Computed values

Task: estimate the HSE result for Ti2O9P2 (#12).
Answer: HSE06 lattice thermal conductivity in the a direction at 300 K from the phonon BTE 3.76 W/(m K), κ_lat along the b axis at 300 K from the phonon Boltzmann equation in HSE06 7.76 W/(m K), κL,c (300 K, BTE, HSE06) 3.18 W/(m K), cutoff MFP giving half of the total lattice thermal conductivity at 300 K by the BTE with the HSE06 hybrid functional 13.4 nm, κL,avg (300 K, isotopically pure, BTE, HSE06) 4.82 W/(m K) and four-phonon scattering fraction for heat-carrying phonons at 300 K (BTE, HSE06) 20.1 %

Task: estimate the HSE result for four-layer Aurivillius strontium bismuth titanate (#36).
Answer: computed energy gap 4.14 eV

Task: estimate the r²SCAN result for the (20-1) surface of Cr5S8 (C2/m).
Answer: work function 5.14 eV

Q: What does PBEsol+U+V (U and V by linear response) give for MgNi4O8 (R-3m) (element: Ni)?
A: The maximum local magnetic moment (PBEsol+U+V) is 1.69 Bohr magnetons.

Task: estimate the r2SCAN+rVV10 result for HoNi2Ge2 (I4/mmm).
Answer: ΔHf -0.74 eV/atom

Task: estimate the r²SCAN result for NiSrSi3 (#107).
Answer: ΔHf -0.45 eV/atom

Task: estimate the HSE result for Cs3Nb2S11 (P21/c).
Answer: computed Eg (direct) 2.41 eV

Q: What does a fit to the RPA's screening (on r2SCAN's bands) give for chalcopyrite CuBSe2?
A: The inverse range of the dielectric screening is 1.32 Å⁻¹.

Q: What does r²SCAN give for Pd13Ge2 (1-21) (#2)?
A: The work function is 5.00 eV.

Q: What does r²SCAN give for Ti2SnO6 (P-31m)?
A: The optical permittivity ε_opt is 5.64.

Task: estimate the HSE result for rhombohedral lanthanum aluminate (#167) (temperature: 300).
Answer: phonon thermal conductivity in the direction of highest conductivity at 300 K from HSE06 Boltzmann transport calculations 10.72 W/(m K), κL,avg (300 K, isotopically pure, BTE, HSE06) 8.96 W/(m K), four-phonon scattering fraction for heat-carrying phonons at 300 K (BTE, HSE06) 10.0 %, cutoff MFP giving half of the total lattice thermal conductivity at 300 K by the BTE with the HSE06 hybrid functional 3.8 nm, HSE06 lattice thermal conductivity in the a direction at 300 K from the phonon BTE 8.07 W/(m K) and κ_lat along the b axis at 300 K from the phonon Boltzmann equation in HSE06 8.07 W/(m K)
Experimentally, it has a thermal conductivity of 11.5 W/(m K) (295 K, dc heated bar).

Q: What does Boltzmann equation in the hybrid HSE06 give for defect chalcopyrite SnHg2Se4 (temperature: 300)?
A: The average lattice thermal conductivity at 300 K from the Boltzmann transport equation (HSE06) is 1.28 W/(m K), the HSE06 Boltzmann-transport lattice thermal conductivity κl along the poorest-conducting direction at 300 K is 1.15 W/(m K), the κph anisotropy ratio (max/min, 300 K, HSE06-BTE) is 1.17, the mean frequency-normalised phonon linewidth at 300 K from HSE06 Boltzmann transport is 3.87 % and the κC/(κP + κC) at 300 K (phonon BTE, HSE06) is 4.89 %.

Task: estimate the r2SCAN+rVV10 result for Ti2ErNaO6 (010) (#31) (remark: 4f levels left out).
Answer: ionisation energy 6.97 eV

Task: estimate the r²SCAN result for Al2Sc4O (#139).
Answer: ΔHf -1.14 eV/atom

Q: What does r2SCAN+rVV10 give for Al8Pd4Sr (#139)?
A: The ΔHf is -0.67 eV/atom.

Task: estimate the HSE06+D3 result for Al2SnTe (I-42d).
Answer: computed Eg (direct) 1.67 eV, mass per unit volume 4.30 g/cm3 and E_hull (compound itself excluded from the hull) 109 meV atom⁻¹

Task: estimate the r2SCAN+rVV10 result for InCdSbTe (#160).
Answer: ΔHf -0.34 eV/atom

Q: What does r2SCAN+rVV10 give for trisodium phosphate (Na3PO4) (#31)?
A: The average volume per atom is 13.4 Å3/atom.

Q: What does revTPSS give for Pd2Sc7Te2 (#44)?
A: The net magnetic moment μ is 0.00 μB/atom.

Task: estimate the r²SCAN result for WMg3O6 (001) (#14).
Answer: surface energy 1.31 J/m^2

Q: What does Boltzmann equation in r2SCAN give for VTiCrSe4 (#8) (remark: without scattering by spins)?
A: The max/min LTC anisotropy at 300 K (DFT-r2SCAN + BTE) is 1.40, the r2SCAN BTE phonon thermal conductivity κph in the direction of poorest heat conduction at 300 K is 5.06 W/(m K) and the average κL (r2SCAN, 300 K) is 6.03 W/(m K).

Q: What does at 0 K, r2SCAN+rVV10 give for Sb3AsS6 (Pmc21)?
A: The largest component of the clamped Pockels tensor is 35.42 pm/V, the maximum n³r (clamped) is 1296.8 pm/V and the best-direction ratio of clamped n³r to the dielectric constant along the field is 14.95 pm/V.

Task: estimate the r2SCAN+rVV10 result for tin disulfide (SnS2) (#227).
Answer: average volume per atom 23.2 Å3/atom

Q: What does phonons alone in PBEsol, with the spins held in order, at 300 K give for Pd3Gd (#221)?
A: The phonon-limited electron MFP at 300 K is 20.5 nm and the resistivity due to electron-phonon scattering at 300 K is 9.83 μΩ·cm.

Q: What does r²SCAN give for yttrium diselenide (YSe2) (#71)?
A: The average volume per atom is 25.8 Å3/atom.

Q: What does r2SCAN+rVV10 give for Bi3PbNa4 (120) (#51) (remark: perhaps lowered by a distortion)?
A: The surface energy is 0.48 J/m^2.

Q: What does PBEsol, with HSE06's band energies give for CdBeS2 (I-42d) (carriers: electrons)?
A: The μn from full matrix elements, maximum over axes is 240 cm² V⁻¹ s⁻¹, the basal-plane electron mobility (tetragonal, trigonal or hexagonal crystal) is 240 cm² V⁻¹ s⁻¹, the electron mobility along [001] (tetragonal) or [0001] (trigonal or hexagonal) is 200 cm² V⁻¹ s⁻¹, the electron weighted mobility μw (mobility × DOS mass^(3/2)) is 33 cm² V⁻¹ s⁻¹, the electron momentum scattering time is 37 fs and the abs(S) at ne = 10¹⁸ cm⁻³ (same model) is 290 μV/K.

Q: What does r²SCAN give for HfAsTe (#71)?
A: The bulk modulus B0 is 85 GPa.

Q: What does r2SCAN+rVV10 give for ordered Mg0.25Zn0.75Se (#121)?
A: The maximum acousto-optical figure of merit n⁶p²/(ρv³) for longitudinal sound waves is 3.26 10⁻¹⁵ s³/kg, the maximum Brillouin figure of merit n⁷p²/(ρv) is 15.7 10⁻⁹ m² s/kg, the pressure dependence of the mean index of refraction d⟨n⟩/dP is -1.76 10⁻³ per GPa and the maximum stress-optic coefficient is 20.54 per TPa.

Q: What does r2SCAN+rVV10 give for zirconium molybdate (ZrMo2O8) (#15)?
A: The mass per unit volume is 4.82 g/cm3, the E_hull (compound itself excluded from the hull) is -6 meV atom⁻¹ and the cohesive energy of the solid is 6.27 eV/atom.
In experiments on it, the density is 4.771 g/cm³ (monoclinic, powder, X-ray density, X-ray diffraction).

Task: estimate the Boltzmann equation in r2SCAN+rVV10 result for ordered AgIn0.5Ga0.5Te2 (#82).
Answer: Wigner coherence term as a fraction of the total lattice thermal conductivity at 300 K (r2SCAN, Boltzmann transport) 5.55 %, ratio of the largest to the smallest principal lattice thermal conductivity at 300 K in r2SCAN with van der Waals interactions 1.06, minimum over directions of the lattice thermal conductivity (LTC) at 300 K using r²SCAN with a dispersion correction 1.42 W/(m K), mode-averaged phonon linewidth normalized by frequency at 300 K in r2SCAN with van der Waals corrections 4.2 % and BTE-calculated mean phonon thermal conductivity κph at 300 K using the r²SCAN functional 1.47 W/(m K)

Task: estimate the r2SCAN with the coupling to phonons result for BaPd2In3 (Cmcm).
Answer: r2SCAN electronic specific heat coefficient γ, including any spin-orbit correction 11.54 mJ/(mol K²)